| Compound | Space group | Case | Method | Thermodynamic driving force for aqueous decomposition at pH 7 and a potential of 1.23 V [eV per atom] | Fraction of atoms, not counting oxygen and hydrogen, that pass into solution or the gas phase at pH 7 and a potential of 1.23 V [%] | Volume ratio of oxygen-containing solid products to the parent phase at pH 7 and 1.23 V |
|---|---|---|---|---|---|---|
| GdLu₃S₆ | P2₁/m | pH: 7 | a Pourbaix diagram (r2SCAN, with tabulated energies of ions and oxides) | 5.45 | 100 | 0.0 |
| HfZr₂C₃ | P3̄m1 | pH: 7 | a Pourbaix diagram (r2SCAN, with tabulated energies of ions and oxides) | 6.66 | 50 | 1.4 |
| InIr₂O₆ | P2₁/m | pH: 7 | a Pourbaix diagram (r2SCAN, with tabulated energies of ions and oxides) | 0.10 | 0.00 | 1.2 |
| TaW | Fd3̄m | pH: 7 | a Pourbaix diagram (r2SCAN, with tabulated energies of ions and oxides) | 8.99 | 46 | 1.6 |